Calculated properties

When ScCuSeTe (R3m, #160) (fixed CuGaSeTe cell) is calculated with PBEsol, the DOS near E_F (about ±0.2 eV) is 0.381 states/eV per atom.
When AuNb8 (I4/mmm, #139) (under biaxial strain of +1% in the (001) plane) is calculated with HSE12s, the DOS near E_F (about ±0.2 eV) is 0.753 states/eV per atom, the E_strained − E_unstrained is 2.900 meV/atom and the mean in-plane stress σ_∥ (positive = tensile) is 2.543 GPa.
When AmBr3 (P63/m) is calculated with PBEsol+SOC (remark: doubtful), the DOS near E_F (about ±0.2 eV) is 1.645 states/eV per atom.
When Cu3AsSe4 (P-43m, #215) (uniaxially strained by -3% along [001], zero transverse strain) is calculated with vdW-DF-C09, the DOS near E_F (about ±0.2 eV) is 0.447 states/eV per atom, the E_strained − E_unstrained is 5.266 meV/atom and the σ (uniaxial, tension positive) is -2.695 GPa.
When Co2PtSc (P4/mmm, #123) is calculated with r2SCAN, the DOS near E_F (about ±0.2 eV) is 0.464 states/eV per atom, the ⟨v_F⟩ is 3.610 10⁵ m/s, the spin polarization around the Fermi energy is -73.64 %, the Voigt–Reuss–Hill shear modulus is 68.25 GPa, the Hill-averaged Young's modulus is 178.7 GPa and the second-order elastic constant C11 is 231.3 GPa.
We ran SOGGA on Ga6Pd (P4/mmm, #123) and found that its DOS near E_F (about ±0.2 eV) is 0.327 states/eV per atom.
When AlTi2Si2 (Immm, #71) is calculated with PBEsol, the DOS near E_F (about ±0.2 eV) is 0.509 states/eV per atom, the Voigt–Reuss–Hill shear modulus is 88.64 GPa, the Hill-averaged Young's modulus is 220.3 GPa, the Poisson's ratio (Voigt–Reuss–Hill average) is 0.243, the longitudinal acoustic velocity (polycrystalline average) is 8.051 km/s and the v_t (polycrystal) is 4.692 km/s.
We ran MS2 on Cu2Y2Te (P-6m2, #187) and found that its DOS near E_F (about ±0.2 eV) is 0.603 states/eV per atom.
We ran r2SCAN on In2HgPt3 (P4/mmm, #123) (under biaxial strain of +1.5% in the (001) plane) and found that its DOS near E_F (about ±0.2 eV) is 0.426 states/eV per atom and its mean in-plane stress σ_∥ (positive = tensile) is 0.479 GPa.
When Ba6CdAu (I4/mmm) is calculated with PBEsol, the DOS near E_F (about ±0.2 eV) is 1.178 states/eV per atom.
We ran r²SCAN+SOC on MoV7 (P4/mmm, #123) (fixed Nb7Mo cell) and found that its DOS near E_F (about ±0.2 eV) is 2.105 states/eV per atom.
We ran r²SCAN+D3(BJ) on Ga2Sc2Se3Te3 (P2/m) and found that its DOS near E_F (about ±0.2 eV) is 0.172 states/eV per atom, its Voigt–Reuss–Hill shear modulus is 19.41 GPa, its Hill-averaged Young's modulus is 48.31 GPa and its Poisson's ratio (Voigt–Reuss–Hill average) is 0.244.
We ran LDA on Au (gold) (uniaxially strained by +2.4% along [110], zero transverse strain) and found that its DOS near E_F (about ±0.2 eV) is 0.286 states/eV per atom and its ⟨v_F⟩ is 13.37 10⁵ m/s.
When AlCr4W (F-43m, #216) is calculated with WC, the DOS near E_F (about ±0.2 eV) is 0.595 states/eV per atom.
We ran PBEsol on AuCaBa2 (Pmmn, #59) (under biaxial strain of -2.4% in the (100) plane) and found that its DOS near E_F (about ±0.2 eV) is 1.054 states/eV per atom, its E_strained − E_unstrained is 4.599 meV/atom and its mean in-plane stress σ_∥ (positive = tensile) is -0.716 GPa.
When LaNiO3 (R-3c) (-1.5% biaxial strain in the (0001) plane) is calculated with r2SCAN, the DOS near E_F (about ±0.2 eV) is 0.278 states/eV per atom, the E_strained − E_unstrained is 5.185 meV/atom and the mean in-plane stress σ_∥ (positive = tensile) is -5.090 GPa.
We ran OFR2 on PdIn2F5 (P4/mmm) and found that its DOS near E_F (about ±0.2 eV) is 0.066 states/eV per atom.
When La2NP (P4/nmm, #129) is calculated with optPBE-vdW, the DOS near E_F (about ±0.2 eV) is 0.116 states/eV per atom.
When InAlSc2Te6 (Cm, #8) is calculated with MS1, the DOS near E_F (about ±0.2 eV) is 0.080 states/eV per atom.
We ran revTPSS on B2 AlIr (at 4 gigapascals) and found that its DOS near E_F (about ±0.2 eV) is 0.264 states/eV per atom and its ⟨v_F⟩ is 4.545 10⁵ m/s.
We ran SCAN on NiCo (P-3m1, #164) and found that its DOS near E_F (about ±0.2 eV) is 0.694 states/eV per atom, its ⟨v_F⟩ is 4.147 10⁵ m/s, its spin polarization around the Fermi energy is -61.64 % and its highest spin moment of any atom is 1.834 μB. In experiments on NiCo (alloy, Fm-3m), the ordered moment is 1.8 μB (for Co, neutron diffuse scattering).
We ran r²SCAN+rVV10 on CoPt2W (Cmcm, #63) (at 6 gigapascals) and found that its DOS near E_F (about ±0.2 eV) is 0.837 states/eV per atom, its spin polarization around the Fermi energy is -9.64 % and its highest spin moment of any atom is 1.732 μB.
We ran LDA on MnIrFe4Si2 (P-4m2, #115) and found that its DOS near E_F (about ±0.2 eV) is 0.993 states/eV per atom, its spin polarization around the Fermi energy is 41.29 %, its highest spin moment of any atom is 2.301 μB and its M_orb for the most magnetic atomic species is 0.037 μB.
We ran LDA on Nb3Si2 (P4/mbm, #127) and found that its DOS near E_F (about ±0.2 eV) is 0.720 states/eV per atom.